Calculated properties

VAl(010) (#65) by r²SCAN -> work function Φ 4.26 eV
TiMnPt2(212) (#123) by r²SCAN -> work function Φ 4.29 eV
NaPd2Ag (#139), neutral palladium vacancy by r2SCAN with the RPA's correction -> palladium vacancy energy E_vac with the random-phase approximation (RPA) correction 0.85 eV
Fe5Al6 (#71) by r²SCAN -> average vacancy-set energy 0.44 eV
Sc2CoGa8(113) (#123), no spin by r²SCAN -> surface energy σ 1.14 J/m^2
Li4P2O7 (#2) by HSE06 -> theoretical lowest direct bandgap 7.72 eV
Ir2PbSn2 (P63/mmc) by r²SCAN -> calculated density 12.91 g cm⁻³, crystal binding energy relative to isolated atoms 4.85 eV atom⁻¹, density of states at the Fermi level 0.33 per eV per atom
RbMo6Se7(10-11) (#148) by the study of adsorption in HSE06 (starting from r2SCAN's structures) (remark: at this coverage) -> HSE06 ΔE_ads(H) 0.00 eV, adsorption energy E_ads of OH calculated with the HSE06 hybrid functional 0.389 eV, HSE06 adsorption energy of H relative to that of OH -0.39 eV
Ba2Bi2O5 (#14) by r2SCAN+rVV10, without spin-orbit coupling, averaged at 300 K, over all directions -> mean hole effective mass mh* 1.62 m_e
NbV3O10 (P-4m2) by r2SCAN+rVV10 -> mean atomic volume 12.8 Å^3/atom
triclinic Ag2Mo2O7 by HSE06 -> theoretical VBM–CBM gap 3.09 eV; vs experiment: band gap = 2.63 eV (diffuse reflectance)
Hf5Al2C3 (#166) by r2SCAN, for its lowest face -> surface formation energy per unit area 2.02 J/m^2, work function Φ 3.79 eV
FeBi(21-31) (#194) by r²SCAN (remark: perhaps lowered by a distortion) -> surface energy σ 0.30 J/m^2
Rb3AuSn4(120) (#59) by r²SCAN (remark: may be polar) -> surface energy σ 0.27 J/m^2
Ca2Pt2Sn (#15), neutral tin vacancy by r2SCAN+rVV10 -> change in total supercell magnetisation on introducing a vacancy 0.00 μB
Cu2ZnSnSe2S2(010) (#42) by r2SCAN+rVV10 (remark: may be polar) -> surface energy σ 0.61 J/m^2